Computed values

We ran r2SCAN on Hg<sub>3</sub>Sc<sub>2</sub>Sb<sub>4</sub> in P-43m, No. 215 (uniaxial strain ∥ [110]: +3.6%) and found that its atomic volume is 32.2 Å³ per atom.

Measurements on PbI2 (R-3m) find a volume of 41.84 Å³/atom (diffraction). When plumbous iodide in Pnma, No. 62 is calculated with HSE06, the atomic volume is 47.2 Å³ per atom.

We ran r2SCAN on Co<sub>2</sub>Nb<sub>2</sub>GeSi in Pmc2<sub>1</sub>, No. 26 (P = 4 GPa) and found that its atomic volume is 13.3 Å³ per atom.

Measurements on CrCdF6 (R-3) find a volume of 13.42 Å³/atom (diffraction). We ran PBEsol on CrCdF<sub>6</sub> in R-3, No. 148 and found that its atomic volume is 13.4 Å³ per atom.

When Pb<sub>2</sub>Ba in Pnma, No. 62 is calculated with B3LYP, the atomic volume is 42.1 Å³ per atom.

We ran PBEsol on Sn<sub>2</sub>VTi<sub>5</sub>O<sub>2</sub> in Amm2, No. 38 (P = 6 GPa) and found that its atomic volume is 13.8 Å³ per atom.

When In2GaS in Cmcm (-2% biaxial strain in the (010) plane) is calculated with PET-OMAD-S (machine-learned potential), the atomic volume is 21.6 Å³ per atom.

We ran MACE-MPA-0 (machine-learned potential) on La2SbTe in Imma and found that its atomic volume is 34.6 Å³ per atom.

We ran r2SCAN on Al<sub>3</sub>ScN<sub>4</sub> in P-43m, No. 215 and found that its atomic volume is 11.4 Å³ per atom.

We ran PBEsol on PdAg2Cu3Sn6 in P3m1 and found that its atomic volume is 19.8 Å³ per atom.

We ran r2SCAN on disodium hexafluoroiridate in P-31m, No. 162 (P = 5 GPa) and found that its atomic volume is 12.2 Å³ per atom.

When Hf<sub>3</sub>Ge<sub>2</sub> in P4/mbm, No. 127 (P = 10 GPa) is calculated with HSE03, the atomic volume is 17.7 Å³ per atom.

We ran r2SCAN on Au<sub>2</sub>MnCd in Fm-3m, No. 225 and found that its atomic volume is 17.8 Å³ per atom.

When pyrochlore Bi2Sn2O7 in Fd-3m is calculated with revTPSS, the atomic volume is 13.7 Å³ per atom.

We ran r2SCAN on TaWCo6 in I4mm and found that its atomic volume is 11.5 Å³ per atom.

As measured, unstrained Sr (Fm-3m) has a volume of 56.32 Å³/atom (diffraction). We ran r2SCAN on bcc strontium (+0.75% equibiaxial strain in (111)) and found that its atomic volume is 56.4 Å³ per atom.

When Cd<sub>4</sub>Te<sub>3</sub>Se in P-43m, No. 215 (+0.8% equibiaxial strain in (001)) is calculated with r2SCAN, the atomic volume is 33.8 Å³ per atom.

When Pd<sub>2</sub>Ni<sub>2</sub>Fe<sub>7</sub>Cu<sub>3</sub> in P4mm, No. 99 is calculated with SevenNet-0 (machine-learned potential), the atomic volume is 12.2 Å³ per atom.

We ran rev-vdW-DF2 on H<sub>4</sub>PbNCl<sub>3</sub> in R3, No. 146 and found that its atomic volume is 19.4 Å³ per atom.

When Al<sub>2</sub>In<sub>3</sub>BP<sub>6</sub> in P3m1, No. 156 (P = 1.5 GPa) is calculated with GFN1-xTB (tight binding), the atomic volume is 22.0 Å³ per atom.

When Nb2C3 in Cmcm is calculated with PBEsol, the atomic volume is 9.9 Å³ per atom.

When YHfTaO6 in P-31c is calculated with r2SCAN, the atomic volume is 13.1 Å³ per atom.

When In6PAs5 in C222 is calculated with PBEsol, the atomic volume is 27.6 Å³ per atom.

We ran PBEsol on NbMnO<sub>3</sub> in R-3c, No. 167 (non-spin-polarized) and found that its atomic volume is 11.1 Å³ per atom.